compound	space group	system	theory	result	experiment
Ru3RhCo2Al6	Cm	-3.6% biaxial strain in the (001) plane	GGA-PBEsol	volume 12.0 A^3/atom	-
ordered Sn0.5Ge0.5S0.5Te0.5	Cm	-	PBE0@PBE	theoretical energy band gap 1.34 eV	-
Ba2HfPbO6	P4/mmm	+1.2% uniaxial strain along [001]	GGA-PBE	ΔE vs. the undeformed cell 1.421 meV per atom; σ_uniaxial (tensile > 0) 2.397 GPa	-
CuPt-ordered GaP0.5As0.5	-	-	GGA-PBE	electron effective mass m* 0.06 mₑ	-
Ca2Sb	I4/mmm	-	r²SCAN	volume 31.6 A^3/atom	Ca2Sb (I4mm): volume = 30.04 Å³/atom (diffraction)
MoTaAs3	C2/m	-0.5% uniaxial deformation along [100]	PET-MAD-S 1.6 (machine-learned potential)	volume 18.5 A^3/atom	-
ordered PbS0.25Se0.5Te0.25	C2/m	+1% uniaxial deformation along [010]	GGA-PBE	electron effective mass m* 0.12 mₑ	-
Mg2ZnO3	I4/mmm	+1.6% uniaxial strain along [100]	LDA	ΔE vs. the undeformed cell 2.135 meV per atom; σ_uniaxial (tensile > 0) 4.591 GPa	-